## gamma-CuI
PBEsol results
bulk modulus B_0: 49 GPa
lab value: bulk modulus 36.6 GPa (powder, high-pressure neutron diffraction)

## Al2InScN4 in P2/m
PBEsol results
bulk modulus B_0: 223 GPa

## SnGe2Se2Te in P3m1
PBE results
bulk modulus B_0: 33 GPa

## CdZnLi2P2 in P-4m2
WC results
bulk modulus B_0: 64 GPa